Simulation summary

hexagonal Hf₄BiAsP₂ (#187) was studied in DFT-r2SCAN, where its formation energy from the elements equals -1.1 eV atom⁻¹. Within HSE12, a two-dimensional (2D) nanosheet of triclinic AuCoF₆ (#2) (1 layer) is found to have an ionization potential of 11.0 eV. the (101) tetragonal Ti₂VGe₂ surface (#127) (10.8 Å film) was studied in DFT-r2SCAN, where its density of states N(E) averaged over approximately E_F ± 0.2 eV equals 0.680 states/eV per atom. Within DFT-r2SCAN, the (100) tetragonal SrFeB surface (#129) (5.5 Å film) is found to have a density of states N(E) averaged over approximately E_F ± 0.2 eV of 0.587 states/eV per atom, a spin polarization near the Fermi level of -3.18 % and a largest atomic spin magnetic moment of 2.173 μ_B. LiFeHf2O6 (R3) was studied in WC, where its largest atomic spin magnetic moment equals 3.968 μ_B. A Siᵢ⁰ center in tetragonal Mg₂LaSi₂ (#123) (40-atom cell, from the pure elements) was studied in DFT-HSE06 (remark: doubtful: it includes the strain energy of another functional's geometry), where its defect formation energy equals 2.5 eV. Within DFT-PBEsol, the (010) orthorhombic Ag₂SnSe₃ surface (#44) (12.6 Å film) is found to have an electron affinity (EA) of 4.9 eV. orthorhombic NbPtAu (#63) was studied in DFT-PBEsol, where its mean atomic volume equals 16 Å³/atom. orthorhombic MgLa₂Co₂ (#71) was studied in MACE-MPA-0 (machine-learned potential) (remark: doubtful: it relaxed to a cell whose proportions differ from the given one's by over 8%), where its mean atomic volume equals 23 Å³/atom. the (110) tetragonal Ti₃W₂Zn surface (#123) (9.0 Å film) was studied in DFT-r2SCAN, where its average nearest-neighbor distance equals 2.654 Å, its slab thickness between the outermost nuclei equals 6.763 Å and its shortest interatomic distance equals 2.614 Å. Within DFT-r2SCAN, a Pd(Pt) center (site 2 of 3) in rhombohedral Pt₅Cu₃ (#166) (5% Pd) is found to have an a-axis length of 5.442 Å, a unit-cell edge length c of 13.14 Å, a doped-site bond distance d_avg, averaged over the 12 nearest neighbours of 2.707 Å and an atomic volume change ΔΩ/Ω_0 of -0.111 %. A v(O)⁰ center in rhombohedral UOF₄ (#160) (36-atom cell) was studied in PBEsol+U, where its M_tot per cell equals 2 μ_B and its largest atomic spin magnetic moment equals 1.074 μ_B. Within DFT-HSE06, a Cd(Pb)⁰ center in trigonal PbCdSnS₃ (#156) (24-atom cell) is found to have a calculated largest energy gap near the Fermi level of 0.737 eV and a calculated energy of the lowest unoccupied state relative to the highest occupied state of 0.737 eV. A (100) film of FeNi4 (about 7 Å thick ({211} on the underlying cubic axes), with Pt for the outermost Ni) was studied in DFT-r2SCAN, where its work function φ equals 5.2 eV. An Y(Zr) center (site 1 of 2) in tetragonal ordered Hf₀.₂Zr₀.₈Co (#123) (1 in 16) was studied in DFT-PBEsol, where its density of states N(E) averaged over approximately E_F ± 0.4 eV equals 0.993 states/eV per atom. Within DFT (LDA), the (010) surface of ZrPdIn2 (Cmcm) (10.4 Å film) is found to have a density of states N(E) averaged over approximately E_F ± 0.2 eV of 0.605 states/eV per atom. Within DFT-HSE06, the (112̄0) rhombohedral Na₂ZrTeO₆ surface (#148) (11.1 Å film) is found to have an average nearest-neighbor distance of 1.977 Å and a slab thickness between the outermost nuclei of 10.63 Å. An Ir(Al) center in delafossite AgAlO₂ (#166) (1 in 7) was studied in ωB97X, where its calculated largest energy gap near the Fermi level equals 7.211 eV and its calculated energy of the lowest unoccupied state relative to the highest occupied state equals 7.211 eV. Experimentally, undoped AgAlO2 (3-layer polytype, R-3m) has a band gap of 3.2 eV (powder, diffuse reflectance). tetragonal SrCu₂SiS₄ (#121) was studied in r2SCAN+SOC (remark: doubtful: it includes the strain energy of another functional's geometry), where its formation energy from the elements equals -1.1 eV atom⁻¹. Within MS1, an Au(Pt) center (site 1 of 4) in tetragonal Ca₂Pt₇ZnP₃ (#119) (1 in 14) is found to have a density of states N(E) averaged over approximately E_F ± 0.4 eV of 0.309 states/eV per atom. tetragonal Pd₆ZnSi (#139) was studied in PET-OMat-S (machine-learned potential) (remark: without LO-TO splitting), where its highest optical phonon frequency at Γ equals 267 1/cm. A Ti(In)⁰ center in cubic Ti₃In (#223) (32-atom cell, In-rich) was studied in TM (remark: doubtful: it includes the strain energy of another functional's geometry), where its defect formation energy equals 1.3 eV. Within DFT-r2SCAN, SrScCuSeTe2 (Cmcm) is found to have a formation energy from the elements of -1.4 eV atom⁻¹. the (001) orthorhombic RaAg₂SiSe₄ surface (#23) (4.2 Å film) was studied in DFT-HSE06, where its electron affinity (EA) equals 3.0 eV. A v(Si)⁰ center (site 3 of 7) in tetragonal SnSi₁₃ (#119) (28-atom cell, Sn-rich) was studied in SevenNet-l3i5 (machine-learned potential), where its defect formation energy equals 2.7 eV. monoclinic ordered Sn₀.₂₅Ge₀.₂₅Si₃.₅C (#6) was studied in PET-OMat-S (machine-learned potential), where its bulk modulus K equals 99 GPa. Within DFT-HSE06, an Ir(Pb) center in galena (PbS) (6.25% Ir) is found to have a calculated energy of the lowest unoccupied state relative to the highest occupied state of 0.000 eV. tetragonal NbPt₆In (#123) was studied in r2SCAN+SOC, where its density of states N(E) averaged over approximately E_F ± 0.4 eV equals 0.349 states/eV per atom. tetragonal Zr₂CoNiBi₂ (#115) was studied in DFT-r2SCAN, where its bulk modulus K equals 123 GPa. A B(C) center in rhombohedral Zr₈C₃N₄O (#166) (1 in 6) was studied in DFT-r2SCAN, where its a-axis length equals 6.577 Å, its unit-cell edge length c equals 16.06 Å, its doped-site bond distance d_avg, averaged over the 6 nearest neighbours equals 2.330 Å and its atomic volume change ΔΩ/Ω_0 equals 0.699 %. Within DFT-PBEsol, a slab model of the (010) surface of Ca₂MnO₄ (about 14 Å thick (on the ordered crystal's own axes), with Pb for the outermost Ca) is found to have a largest atomic spin magnetic moment of 2.572 μ_B. Within DFT-r2SCAN, the (010) surface of PdNiSn (P21/m) (9.4 Å film) is found to have a work function φ of 4.6 eV.